First-principles data

[DFT-PBEsol] Sc2Ti2O7 (Fd-3m) (remark: doubtful): mh* (harmonic average over directions) = 1.038 m0
[DFT-PBE] rhombohedral Li₂SbNbO₆ (R3̄, #148), +1.5% strain along [0001], no Poisson relaxation: frequency of the lowest Γ-point optical mode (negative values denote imaginary frequencies) = 152.7 cm⁻¹
[DFT-PBEsol] rhombohedral GaP (R3̄m, #166), under biaxial strain of +1.5% in the (0001) plane: unit-cell edge length a = 3.885 Å, c lattice constant = 18.98 Å, mass density = 4.045 g cm⁻³, mean nearest-neighbour distance = 2.300 Å, shortest center-to-vertex distance in the Ga coordination polyhedron = 2.393 Å, longest Ga bond length in the first coordination shell = 2.451 Å [observed: unstrained GaP (F-43m): density = 4.13 g/cm³ (theoretical density)]
[MACE-MPA-0 (machine-learned potential)] trigonal Cu₂InGaO₄ (P3̄m1, #164), +2% [0001] uniaxial strain: cell volume per atom = 13.0 A^3/atom
[DFT-PBEsol] Y3AlO6 (Cm), +2.4% biaxial strain in the (001) plane: unit-cell edge length a = 13.52 Å, lattice parameter b = 3.540 Å, c lattice constant = 6.004 Å, mass density = 4.516 g cm⁻³, mean nearest-neighbour distance = 2.021 Å, shortest center-to-vertex distance in the Y coordination polyhedron = 2.091 Å
[RPBE] ZnSe, under biaxial strain of +1% in the (001) plane: ΔE vs. the undeformed cell = 0.983 meV atom⁻¹, mean biaxial stress (tension positive) = 0.599 GPa
[DFT-PBEsol] orthorhombic NiCu (Cmmm, #65): mean magnitude of the group velocity on the Fermi surface = 3.339 10⁵ m/s, total energy with respect to the P4/mmm structure = 17.84 meV atom⁻¹
[DFT-PBEsol] tetragonal TiO₂ (P4₂/mnm, #136), at the lattice parameters of VO₂: mean nearest-neighbour distance = 1.896 Å, average Ti-site bond length (6 nearest neighbors) = 1.908 Å
[DFT (r2SCAN)] monoclinic Co₄B₃ (C2/c, #15): total magnetic moment per atom = 0.50 Bohr magnetons per atom
[DFT-PBE] monoclinic CuSn₄AuBi₄ (C2, #5), under biaxial strain of +1.6% in the (001) plane: unit-cell edge length a = 6.789 Å, lattice parameter b = 12.86 Å, c lattice constant = 6.512 Å, mass density = 9.177 g cm⁻³, mean nearest-neighbour distance = 2.892 Å, shortest center-to-vertex distance in the Sn coordination polyhedron = 2.778 Å
[DFT-PBE] chalcopyrite MgSiN2 (I-42d), at 2.5 GPa: static εr = 8.9 [observed: MgSiN2 (Pna21) at ambient pressure: static permittivity = 9.5 (powder)]
[DFT-PBEsol] wurtzite SiC, (0001) in-plane biaxial strain of +1.5%, no out-of-plane cell relaxation: ΔE vs. the undeformed cell = 8.331 meV atom⁻¹, mean biaxial stress (tension positive) = 8.630 GPa
[r2SCAN+rVV10] tetragonal PbSnCl₄ (P4/nmm, #129): me* = 0.37 m0
[MACE-MPA-0 (machine-learned potential)] rhombohedral Ru₄GeSi₃ (R3, #146), -0.75% [0001] uniaxial strain: cell volume per atom = 13.5 A^3/atom
[DFT-PBEsol] Ni, non-spin-polarized: unit-cell edge length a = 3.456 Å, mass density = 9.447 g cm⁻³, mean nearest-neighbour distance = 2.444 Å [observed: Ni (cubic, Fm-3m): density = 8.9 g/cm³ (293 K); Ni (fcc, Fm-3m): a = 3.52 Å (298 K)]
[PBE+D3(BJ)] trigonal LaAlTe₃ (P3m1, #156) (remark: without LO-TO splitting): highest optical phonon frequency at Γ = 352 cm⁻¹
[PET-OMAD-S (machine-learned potential)] tetragonal Li₄SrSe₂Br₂ (P4/mmm, #123), -1.5% [110] uniaxial strain: cell volume per atom = 24.8 A^3/atom
[GFN1-xTB (tight binding)] tetragonal C₃Si (P4̄m2, #115), under biaxial strain of +1% in the (001) plane: ΔE vs. the undeformed cell = 2.705 meV atom⁻¹, mean biaxial stress (tension positive) = 5.195 GPa
[MACE-MPA-0 (machine-learned potential)] orthorhombic Hf₂ZrVN₄ (Pmm2, #25): frequency of the lowest Γ-point optical mode (negative values denote imaginary frequencies) = 82.50 cm⁻¹
[DFT-PBE] HfZr4O10 (R-3m), at 6 GPa: cell volume per atom = 10.9 A^3/atom
[DFT-PBE] zinc-blende GaAs (F-43m), -2.4% biaxial strain in the (001) plane: ΔE vs. the undeformed cell = 9.960 meV atom⁻¹, mean biaxial stress (tension positive) = -2.792 GPa
[rSCAN] orthorhombic PtPdSi₂ (Pmc2₁, #26) (remark: doubtful: it includes the strain energy of another functional's geometry): E_f = -0.57 eV/atom
[GW (G0W0@PBEsol)] Cu2O (Pn-3m): calculated lowest direct band-gap energy E_dir = 1.274 eV [observed: band gap = 2.1 eV (direct)]
[DFT-PBE] orthorhombic SnSiGe₂ (Pmm2, #25): longest Ge bond length in the first coordination shell = 2.646 Å
[PBEsol+D3] trigonal Ga₂AlAs₃ (P3m1, #156): second-order elastic constant C13 = 36.69 GPa, second-order elastic constant C33 = 144.9 GPa, second-order elastic constant C44 = 36.56 GPa
[DFT-PBEsol] hexagonal Ga₅C₃N (P6₃mc, #186), at the lattice parameters of Al₅C₃N: mean nearest-neighbour distance = 1.925 Å, mean distance between the Ga site and its first-shell neighbors = 1.960 Å
[r2SCAN+D3(BJ)-ATM] orthorhombic WMoSe₄ (Pmmn, #59), +1% [010] uniaxial strain (remark: without LO-TO splitting): highest optical phonon frequency at Γ = 343 cm⁻¹
[MACE-MPA-0 (machine-learned potential)] orthorhombic ZrNb₃O₈ (C222, #21): frequency of the lowest Γ-point optical mode (negative values denote imaginary frequencies) = -73.76 cm⁻¹
[PET-MAD-S 1.6 (machine-learned potential)] elpasolite Cs₂LiLaCl₆: GH = 11.02 GPa, Hill-averaged Young's modulus = 28.14 GPa, second-order elastic constant C11 = 34.51 GPa, second-order elastic constant C12 = 14.20 GPa, second-order elastic constant C44 = 11.64 GPa, Poisson's ratio from the Hill-averaged bulk and shear moduli = 0.276
[DFT-PBE] monoclinic AuNaTe₄ (P2/c, #13), 2 GPa (remark: doubtful: the gap is so narrow that the bands may be inverted): me* = 0.25 m0
[PBE+D3(BJ)] wurtzite CdTe: cell volume per atom = 34.9 A^3/atom [observed: CdTe (F-43m): volume = 34.01 Å³/atom (diffraction)]
[DFT (r2SCAN)] orthorhombic CuSiO₃ (Pmn2₁, #31) (remark: doubtful: it relaxed to a cell whose proportions differ from the given one's by over 8%): cell volume per atom = 12.3 A^3/atom [observed: CuSiO3 (R-3): volume = 15.50 Å³/atom (diffraction)]